First-principles data

cubic boron nitride, -0.5% (001) biaxial strain | DFT (PBEsol) | bulk elastic modulus 397 GPa; vs experiment: unstrained BN (cubic, F-43m): bulk modulus = 369 GPa
zircon (ZrSiO4), under 5 GPa pressure | DFT (PBEsol) | bulk elastic modulus 245 GPa; vs experiment: ZrSiO4 (zircon, I41/amd) at ambient pressure: bulk modulus = 224.9 GPa (single crystal, 300 K, single-crystal X-ray diffraction in diamond-anvil cell)